DFT results

LDA predicts that an atomically thin sheet of ZnSiTe$_3$ has a ΔH$_f$ of 0.0 eV atom⁻¹. LDA predicts that Al$_2$PSb in Cm has a ΔH$_f$ of -0.1 eV atom⁻¹. rSCAN predicts that YSc$_4$In$_2$N$_7$ in Cm (remark: doubtful: it includes the strain energy of another functional's geometry) has a ΔH$_f$ of -1.5 eV atom⁻¹. PBEsol+D3 predicts that KGaSe$_2$ in I-42d (remark: doubtful: it includes the strain energy of another functional's geometry) has a ΔH$_f$ of -1.0 eV atom⁻¹. MACE-MPA-0 (machine-learned potential) predicts that Cu$_4$CoPtNi$_2$ in P4/mmm has a ΔH$_f$ of 0.0 eV atom⁻¹. rev-vdW-DF2 predicts that NiCl$_2$ in P-3m1 has a ΔH$_f$ of -0.8 eV atom⁻¹. As measured, NiCl2 (R-3m) has a formation enthalpy of -1.07 eV/atom. PBE+U predicts that LiFeF$_4$ in P2$_1$/c has a ΔH$_f$ of -2.9 eV atom⁻¹. GGA-PBE gives Ca$_4$Mn$_5$Ge$_6$ in Cmc2$_1$ a ΔH$_f$ of -0.2 eV atom⁻¹. r²SCAN gives B11 TiCu (remark: doubtful: it includes the strain energy of another functional's geometry) a ΔH$_f$ of -0.1 eV atom⁻¹. Experiment gives it a formation enthalpy of -19.2 kJ/mol (powder, high-temperature calorimetry). PET-OMat-S (machine-learned potential) gives KCrSSe in R3m a ΔH$_f$ of -0.9 eV atom⁻¹. MS2 predicts that NbTi$_2$MoS$_8$ in P-6m2 (remark: doubtful: it includes the strain energy of another functional's geometry) has a ΔH$_f$ of -1.1 eV atom⁻¹. LDA gives Cd$_2$Hg$_3$ZnTe$_6$ in P3m1 (P3m1 ordering, 30% unlike pairs) (remark: doubtful: it includes the strain energy of another functional's geometry) a ΔH$_f$ of -0.2 eV atom⁻¹. PBE+U gives AgCoSiO4 in C2221 a ΔH$_f$ of -1.8 eV atom⁻¹. SevenNet-l3i5 (machine-learned potential) predicts that ZrWN$_2$ in P-3m1 has a ΔH$_f$ of -0.7 eV atom⁻¹. MACE-MPA-0+D3(BJ) (machine-learned potential) predicts that Ga$_3$P$_2$As in Cc has a ΔH$_f$ of -0.4 eV atom⁻¹. GGA-PBEsol gives tetragonal CaMnO$_3$ a ΔH$_f$ of -2.4 eV atom⁻¹. Measurements on CaMnO3 (Pnma) find a formation enthalpy of -1238 kJ/mol, or -2.566 eV/atom (powder).